DFT results

C10H6Cl6N2O2 (P-1, triclinic); GW (G₀W₀@r²SCAN); calculated VBM–CBM gap 4.9 eV
Se (Cmme), at 4.5 GPa; HSE06+D3(BJ) (remark: doubtful: the cell's symmetry or starting geometry may have kept it from a lower structure); calculated VBM–CBM gap 0.0 eV [experiment: Se (P3121) at ambient pressure: band gap = 1.8 eV (298 K)]
W3Pd2 (I4/mmm, tetragonal), +1% (110) biaxial strain; TM; calculated VBM–CBM gap 0.0 eV
ordered Hg0.5Zn0.5S (P63mc, hexagonal); HSE06 hybrid DFT; calculated VBM–CBM gap 1.2 eV
B2S2O9 (C2), +0.5% biaxial strain in the (001) plane; r²SCAN+D3(BJ); calculated VBM–CBM gap 7.7 eV
tetragonal CaWO4; LMBJ; calculated VBM–CBM gap 5.2 eV
CuAl2S3I (Cm, monoclinic), +4.5% [100] uniaxial strain, lateral dimensions fixed; HSE03; calculated VBM–CBM gap 2.4 eV
Al3B4N6As (R3m, rhombohedral), +1.6% (0001) biaxial strain; MS-PBEl; calculated VBM–CBM gap 0.0 eV
Sn4Pb2S3Te3 (P3m1); PBEsol0 (remark: doubtful); calculated VBM–CBM gap 0.8 eV
BiNiO3 (R3m, rhombohedral), at the lattice parameters of BiFeO3; MS-B86bl; calculated VBM–CBM gap 0.0 eV [experiment: unstrained BiNiO3 (triclinic distorted perovskite, P-1): band gap = 1.1 eV (powder, soft X-ray emission and absorption)]
HgPbS2 (P-4m2, tetragonal); PBE0; calculated VBM–CBM gap 1.9 eV
RbLaS2 (R-3m, rhombohedral), at the lattice parameters of RbLaSe2; HSE06 hybrid DFT; calculated VBM–CBM gap 3.6 eV [experiment: RbLaS2 (R-3m): band gap = 3.84 eV (doped, band edge in photoluminescence excitation)]
C6H4Br2O2Se (Pc, monoclinic), P = 1 GPa; HSE06+D3(BJ); calculated VBM–CBM gap 4.0 eV
LaSrZn2Sn2 (P-3m1, trigonal); HSE06 hybrid DFT; calculated VBM–CBM gap 0.0 eV
C13H6F3I2N (P212121), at 2 GPa; mTASK; calculated VBM–CBM gap 2.8 eV
AuAl8 (I4/mmm), +1.5% biaxial strain in the (100) plane; HSE06 hybrid DFT; calculated VBM–CBM gap 0.0 eV
Ga2Si2O7 (C2/m), -3.6% uniaxial strain along [001], other dimensions held; GGA-PBEsol; calculated VBM–CBM gap 3.9 eV
TaNb2Cr4Mo (Pmmm); r2SCAN meta-GGA; calculated VBM–CBM gap 0.0 eV
HfGa2-type TiAl2, P = 5 GPa; GGA-PBEsol; calculated VBM–CBM gap 0.0 eV
Pb3BiO6 (R-3); HSEsol; calculated VBM–CBM gap 0.0 eV
Ba2HfOS3 (Immm, orthorhombic), -0.5% (001) biaxial strain; evGW0@r²SCAN; calculated VBM–CBM gap 3.2 eV
AgAlSe2O8 (C2/m, monoclinic), P = 4 GPa; sX-LDA; calculated VBM–CBM gap 4.5 eV
NaLiTa2S4 (P-3m1); TM; calculated VBM–CBM gap 0.7 eV
HfSnPt2S8 (P2/m, monoclinic), -2% (001) biaxial strain; r²SCAN+rVV10; calculated VBM–CBM gap 0.2 eV